* InGa3P3Sb (P3m1), +1.6% biaxial strain in the (11-20) plane: HSEsol+SOC cell volume per atom 24 Å³ per atom
* Bi$_7$Sb (R3m, no. 160): DFT (PBEsol) density ρ 9.637 g/cm^3, average nearest-neighbor distance 3.038 Å, unit-cell parameter a 8.993 Å, unit-cell edge length c 11.70 Å, average distance between Bi and its 6 nearest neighbours 3.258 Å, average distance between Sb and its 6 nearest neighbours 3.258 Å
* Sc$_3$Pt$_2$Al (Immm, no. 71), (001) in-plane biaxial strain of -2%: hybrid DFT (HSE06) lowest optical phonon frequency at Γ (imaginary shown as negative) 56.62 cm⁻¹
* In$_2$CF$_2$ (P-3m1, no. 164): hybrid DFT (HSE06) heat of formation -0.8 eV atom⁻¹
* SO3 (P21/c), +1% biaxial strain in the (010) plane: rVV10 lowest optical phonon frequency at Γ (imaginary shown as negative) 44.12 cm⁻¹
* TlCu$_2$InCl$_6$ (R-3, no. 148): DFT (r2SCAN) unit-cell parameter a 6.671 Å, unit-cell edge length c 21.57 Å, density ρ 3.949 g/cm^3, average nearest-neighbor distance 2.355 Å, average distance between Cu and its 3 nearest neighbours 2.226 Å
* Hf$_2$ZnN (R-3m, no. 166): vdW-DF-C09 DOS within ~0.2 eV of E$_F$ 0.418 states/eV per atom, mean magnitude of the group velocity on the Fermi surface 4.488 10⁵ m/s
* ZnAsS (Pmn2$_1$, no. 31): hybrid DFT (HSE06) (remark: doubtful: it includes the strain energy of another functional's geometry) heat of formation -0.2 eV atom⁻¹
* B$_3$As$_2$Sb (Imm2, no. 44): PET-OMat-S (machine-learned potential) cell volume per atom 15 Å³ per atom
* RaO (P63/mmc): DFT (r2SCAN) unit-cell parameter a 3.921 Å, unit-cell edge length c 6.810 Å, density ρ 8.865 g/cm^3, average nearest-neighbor distance 2.833 Å, average distance between O and its 6 nearest neighbours 2.833 Å
* AgIn4AlSe8 (P-42m): hybrid DFT (HSE06) calculated smallest direct gap 1.502 eV
* PbGe$_5$Si$_2$ (P3m1, no. 156): DFT (r2SCAN) density ρ 5.411 g/cm^3, average nearest-neighbor distance 2.455 Å, unit-cell parameter a 4.050 Å, unit-cell edge length c 13.54 Å, mean bond length between the Pb site and its 4 nearest neighbours 2.652 Å
* CaFI (P4/nmm): DFT (PBEsol) conduction-band effective mass 0.60 m0
* wolframite InTaO4 (P2/c), +0.5% biaxial strain in the (001) plane: hybrid DFT (HSE06) maximum first-shell bond length around indium 2.246 Å, (001) out-of-plane strain -0.444 %
* InGa2BPN3 (Cm): HISS cell volume per atom 12 Å³ per atom
* Cs2ZnGeTe4 (I-42m): DFT (PBEsol) bulk elastic modulus 18 GPa
* NaAgAl$_2$S$_4$ (I-4, no. 82), (001) in-plane biaxial strain of -2%: DFT (PBEsol) E(ε) − E(0) 2.444 meV/atom, average in-plane normal stress (+ tensile, − compressive) -0.922 GPa
* β-tellurium(VI) oxide, (10-10) in-plane biaxial strain of +0.8%: DFT (LDA) cell volume per atom 11 Å³ per atom [measured: unstrained TeO3 (R-3c): volume = 11.27 Å³/atom (diffraction)]
* YScIn2N4 (P4mm), -3% uniaxial strain along [001]: DFT (PBEsol) E(ε) − E(0) 9.152 meV/atom, stress along the uniaxial loading direction (positive for tension) -8.026 GPa
* Rb$_2$SnF$_2$Cl$_4$ (C2/m, no. 12): DFT (PBEsol) cell volume per atom 27 Å³ per atom
* TaIrRhIn (I-4m2, no. 119): rSCAN DOS within ~0.2 eV of E$_F$ 0.375 states/eV per atom, mean magnitude of the group velocity on the Fermi surface 2.790 10⁵ m/s
* BiTlF$_6$ (R-3, no. 148): TPSSh cell volume per atom 20 Å³ per atom
* Hg$_2$Cd$_2$Se$_3$Te (Pm, no. 6): DFT (PBEsol) (remark: without LO-TO splitting) highest phonon wavenumber at q = 0 (without LO–TO splitting) 186 cm⁻¹
* RuCoNiAl$_3$ (P3m1, no. 156): DFT (r2SCAN) ab-plane electron-phonon resistivity at 300 K 8.794 micro-ohm cm, phonon contribution to the c-axis resistivity at 300 K 7.994 micro-ohm cm, λ 0.164, average distance an electron travels between collisions at 300 K 27.67 nm